ordered Mg0.8Hg0.2Se0.2Te0.8 (I-4) was studied in DFT-HSE06, where its mean atomic volume equals 32.4 Å3/atom.
Zr2InN MAX phase (biaxially strained by +2% in the (11-20) plane) was studied in HSE12, where its mean atomic volume equals 17.7 Å3/atom.
Ti2GaN (P63/mmc) was studied in PET-MAD-S 1.6 (machine-learned potential), where its mean atomic volume equals 12.9 Å3/atom.
AlB2N3 (I-4m2) (biaxially strained by +0.5% in the (001) plane) was studied in PET-OMat-S (machine-learned potential), where its mean atomic volume equals 7.4 Å3/atom.
Within PET-OMat-S (machine-learned potential), Hf3TaO (Pm-3m) is found to have a mean atomic volume of 17.5 Å3/atom.
Within r²SCAN+D3(BJ), AcHgO6I (P312) is found to have a mean atomic volume of 15.6 Å3/atom.
Mn6N (P-31m) (-1.6% biaxial strain in the (0001) plane) was studied in DFT-r2SCAN, where its mean atomic volume equals 9.6 Å3/atom.
GaBrI2 (P-1) (at 4 gigapascals) was studied in DFT (LDA), where its mean atomic volume equals 28.8 Å3/atom.
CaPtAs2O8 (C2/m) (biaxially strained by +2% in the (001) plane) was studied in vdW-DF3-opt1, where its mean atomic volume equals 13.1 Å3/atom.
Within DFT-r2SCAN, MgMn3STe3 (C2) is found to have a mean atomic volume of 29.0 Å3/atom.
Within LAK, scandium oxysulfide (Sc2O2S) (P-3m1) (-4.5% uniaxial deformation along [0001]) is found to have a mean atomic volume of 13.7 Å3/atom. When unstrained Sc2O2S (P63/mmc) is measured, the volume is 13.43 Å³/atom (diffraction).
Within HISS, Al4P3N (Pm-3m) is found to have a mean atomic volume of 14.0 Å3/atom.
alpha-VIr (Cmmm) (-1% uniaxial deformation along [100]) was studied in HSEsol, where its mean atomic volume equals 13.1 Å3/atom. When unstrained VIr (Cmmm) is measured, the volume is 13.67 Å³/atom (diffraction).
Ba10InGa (I4/mmm) was studied in DFT-PBEsol, where its mean atomic volume equals 49.9 Å3/atom.
Li2LaAlO4 (I-42m) (biaxially strained by +2.4% in the (110) plane) was studied in r²SCAN+D3(BJ), where its mean atomic volume equals 11.4 Å3/atom.
Y2Ag2Ga (Cmmm) was studied in HSEsol, where its mean atomic volume equals 21.8 Å3/atom.
Within DFT (LDA), ordered CaS0.5Se0.5 (P4/mmm) is found to have a mean atomic volume of 23.0 Å3/atom.
Within DFT-PBEsol, Sr2TlTaO6 (Fm-3m) is found to have a mean atomic volume of 14.3 Å3/atom.
Within rev-vdW-DF2, Li2Ga2SeS3 (C2) is found to have a mean atomic volume of 21.1 Å3/atom.
lead selenide (PbSe) (F-43m) was studied in r²SCAN+rVV10+SOC, where its mean atomic volume equals 39.3 Å3/atom. In experiments on PbSe (Fm-3m), the volume is 28.45 Å³/atom (120 K, diffraction).
Within DFT-r2SCAN, Cs2NaLi3F6 (C2) is found to have a mean atomic volume of 14.5 Å3/atom.
Within DFT-r2SCAN, Pb3Ge5 (R3m) is found to have a mean atomic volume of 28.4 Å3/atom.
YInCO (R-3m) was studied in DFT (LDA), where its mean atomic volume equals 15.0 Å3/atom.
Within SCAN+rVV10, K2BaSrSb2 (P-4m2) is found to have a mean atomic volume of 44.1 Å3/atom.
Within DFT-PBEsol, ordered Na0.75Li0.25HS (P1) is found to have a mean atomic volume of 19.9 Å3/atom.
InAlPAs (Pmm2) was studied in rVV10, where its mean atomic volume equals 25.1 Å3/atom.
ordered Mg0.75Zn0.25O (Cmmm) (biaxially strained by +2% in the (001) plane) was studied in DFT-PBEsol, where its mean atomic volume equals 9.7 Å3/atom.
Within r²SCAN+rVV10, kesterite copper zinc germanium sulfide (I-4) is found to have a mean atomic volume of 18.3 Å3/atom.
MgHgSe2 (R-3m) was studied in r²SCAN+D3(BJ), where its mean atomic volume equals 27.5 Å3/atom.
ordered Hf0.5Ti0.5PdCuAl (P-4m2) was studied in MS-PBEl, where its mean atomic volume equals 14.9 Å3/atom.
cesium hydrosulfide (CsHS) (I4/m) was studied in DFT-r2SCAN, where its mean atomic volume equals 26.3 Å3/atom.
Within DFT-r2SCAN, MoRh2Zn (I4/mmm) is found to have a mean atomic volume of 14.0 Å3/atom.